First-principles data

compound, space group, system, functional, calculated direct band gap [eV], measured
trigonal Se, P3221, +1.6% axial strain along [11-20] at fixed cross-section, optB88-vdW, 0.566, unstrained Se (P3221): smallest direct gap 1.95 eV (at an unstated temperature)